First-principles data

Within DFT (PBEsol), TiSe (titanium selenide) (P63/mmc) is found to have a lattice constant a of 3.358 angstrom and a unit-cell parameter c of 6.754 angstrom. In the lab, it shows a = 3.56, c = 6.22 Å (NiAs type (B8)).
Within r2SCAN meta-GGA, Ge3Sn3N8 (C2) (remark: doubtful: it includes the strain energy of another functional's geometry) is found to have an E_form of 0.09 eV atom⁻¹.
The neutral Si vacancy (next to 2 Mo, 5 Si and 3 W) in WMo2Si6 (tungsten molybdenum silicide) (C222) (36-site supercell, all Δμ = 0 relative to the elemental phases) was studied in r²SCAN+SOC (remark: doubtful: it includes the strain energy of another functional's geometry), where its energy of formation equals 1.26 eV.
Within DFT (PBE), a (1 1 0) slab of FeSb2 (iron antimonide) (Pnnm) (t_film = 8.6 Å) (remark: doubtful) is found to have a WF of 4.29 eV.
A (1 0 0) slab of white tin (Sn) (t_film = 5.9 Å) was studied in DFT (PBE), where its mean nearest-neighbor separation equals 2.957 angstrom, its distance between the top and bottom atomic planes of the slab equals 2.689 angstrom and its separation of the closest pair of atoms equals 2.957 angstrom.
The (010) surface of ZnTiMoO6 (Cm) (7.3 Å film) was studied in DFT-LDA, where its E_surf equals 0.76 J/m^2.
A sheet of MnP2SnS6 (C2) (2 layers) was studied in rev-vdW-DF2, where its energy of cleavage equals 0.27 J/m^2.
Within rev-vdW-DF2, a Bi atom occupying a Mo lattice site (next to 1 S and 5 Te) in MoSTe (Cm) (x_Bi = 12.5%) is found to have a computed HOMO-LUMO gap of 0.000 eV.
YPb2TaO6 (yttrium lead tantalum oxide) (Amm2) was studied in DFT (PBE), where its orientationally averaged effective hole mass (harmonic average) equals 0.765 m₀, its Hill-averaged shear modulus GH equals 16.69 GPa and its Young's modulus (Voigt–Reuss–Hill average) equals 46.20 GPa.
A Ta atom occupying a Ti lattice site (site 1 of 2) in WTi3O8 (tungsten titanium oxide) (Cmmm) (1 out of 6) was studied in DFT (PBEsol), where its D(E) averaged from about 0.4 eV below to about 0.4 eV above EF equals 0.495 states/eV per atom.
Within DFT (PBEsol), Zr6CN5 (P2/m) is found to have a D(E) averaged from about 0.4 eV below to about 0.4 eV above EF of 0.302 states/eV per atom.
Within DFT (PBE), the (10-10) surface of wurtzite GaP (P63mc) (10.1 Å film) is found to have an E_surf of 0.64 J/m^2. As measured, GaP (F-43m) has a surface energy of 2.6 J/m² (single crystal, (100) face, indentation bend fracture).
Within DFT (PBEsol), Ag is found to have a cell volume per atom of 16.6 Å^3/atom. Experimentally, Ag (Fm-3m) has a volume of 16.87 Å³/atom (diffraction).
δ-AuSn (P63/mmc) was studied in DFT (PBE), where its E_form equals -0.10 eV atom⁻¹. In experiments on AuSn (P63/mmc), the formation enthalpy is -30.5 kJ/mol (at 273 K, by metal solution calorimetry).
Within DFT (PBEsol), CaCo2As2 (calcium cobalt arsenide) (I4/mmm) is found to have a total magnetic moment per atom of 0.25 μB per atom.
A Zn atom occupying a Be lattice site (site 3 of 3) in intermetallic Be5Fe2Al4 (C2/m) (1 out of 15) was studied in vdW-DF-cx (remark: doubtful: it includes the strain energy of another functional's geometry), where its substitution energy E_sub equals 0.71 eV.